Calculated properties

[GGA-PBEsol] Cd2STe (Pmn21), at 1.5 GPa: volume = 28.2 Å3/atom
[r²SCAN+SOC] La3YLu2Se3S3 (Cm): volume = 24.0 Å3/atom
[r²SCAN] Nb2VMoC4 (R3m): volume = 10.5 Å3/atom
[GGA-PBEsol] GeN (Pnnm, orthorhombic): volume = 14.7 Å3/atom
[r²SCAN] SZn (P3m1, trigonal), +2% (10-10) biaxial strain: volume = 20.0 Å3/atom [expt.: unstrained SZn (10-layer polytype, P63mc): volume 19.76 Å³/atom (diffraction)]
[SevenNet-0 (machine-learned potential)] Be4Se3O (P-43m): volume = 14.3 Å3/atom
[PET-OMat-S (machine-learned potential)] Cu4PdZr (F-43m, cubic): volume = 13.8 Å3/atom
[GGA-PBEsol] YVO4 (I41/amd), -3% biaxial strain in the (001) plane: volume = 12.6 Å3/atom [expt.: unstrained YVO4 (I41/amd): volume 13.28 Å³/atom (diffraction)]